Within LDA, Na4PNF2 (P3m1) (at 9 GPa) is found to have a mean atomic volume of 12.7 Å³/atom.

Ga₂InN₃ (I4̄m2) was studied in PBEsol, where its mean atomic volume equals 12.6 Å³/atom.

CdSnCl4 (C2/m) was studied in rev-vdW-DF2, where its effective mass of electrons equals 0.65 m₀.

Within PBEsol, Al₂CaSi₂ (P3̄m1) is found to have a mean atomic volume of 20.6 Å³/atom. Experiment gives it a volume of 21.11 Å³/atom (diffraction).

CdO₆Zn₅ (Cm) was studied in HSE06@PBE, where its computed bandgap equals 2.05 eV.

Within PBEsol, a free-standing 2D crystal of HfNbS₄ is found to have a lattice parameter a of 3.436 Å, a unit cell dimension b of 5.988 Å, an average nearest-neighbor distance of 2.478 Å, a vertical distance between the top and bottom atoms of 3.014 Å, a shortest center-to-vertex distance in the Nb coordination polyhedron of 2.467 Å and a d_max from Nb to its first coordination shell of 2.476 Å.

Within LAK, Br₂CuO₂Sr₂ (I4/mmm) is found to have an average DOS within approximately ±0.2 eV of the Fermi level of 0.121 states/eV per atom.

Within PBE+D3(BJ), a free-standing 2D crystal of GeSb₄Se₈Sn (remark: doubtful) is found to have an electron affinity χ of 5.37 eV.

MgZnO2 (Cm) (Cm order with 50% unlike pairs) was studied in HSE06@PBE, where its computed bandgap equals 3.71 eV. As measured, Mg0.5Zn0.5O (alloy) has a band gap of 4.5 eV (film, metastable solid solution).

GePt₂Si (Pmc2₁) was studied in r²SCAN (remark: doubtful: it includes the strain energy of another functional's geometry), where its formation energy equals -0.57 eV/atom.

TaNbCo4 (F-43m) (spins ferromagnetic) was studied in PBEsol (remark: doubtful), where its magnetization M equals 0.09 μB/atom.

Within PBE, As₄GeRb₂Zn₃ (C222) is found to have a formation energy of -0.33 eV/atom.